DFT results

Compound, Space group, Case, Functional, Volume [Å³/atom], expt.
Mo2ReSSe5, "Cm, monoclinic", 4 GPa, r2SCAN+D3(BJ), 19, -
Ti3Ni3GeSi2, Imm2, -, SevenNet-0 (machine-learned potential), 15, -
Fe3Sn, "P63/mmc, hexagonal", -, PET-OMat-S (machine-learned potential), 14, volume 13.98 Å³/atom (diffraction)
ordered MgS0.4Se0.2Te0.4, "Cm, monoclinic", -, HSE06, 27, -
La6BiSbSe6, "Cm, monoclinic", -, PBEsol, 35, -
C10H6Se2, P-1, -, PET-OMat-S+D3(BJ) (machine-learned potential), 12, "volume 12.25 Å³/atom (298 K, diffraction)"
TaCo2Al5, "I4/mmm, tetragonal", -, TM, 13, -
HfNi2Al5, "I4/mmm, tetragonal", under biaxial strain of -4.5% in the (001) plane, AM05, 13, -
Ir3Pt5, "P4/mmm, tetragonal", -, vdW-DF-C09, 15, -
SnSSe, "Pmn21, orthorhombic", -, MACE-MPA-0+D3(BJ) (machine-learned potential), 24, -
W3Co2Al3, "P-62m, hexagonal", under biaxial strain of -2.4% in the (11-20) plane, SOGGA, 14, -
KNaTl2Cl8, I-4, -, r2SCAN, 29, -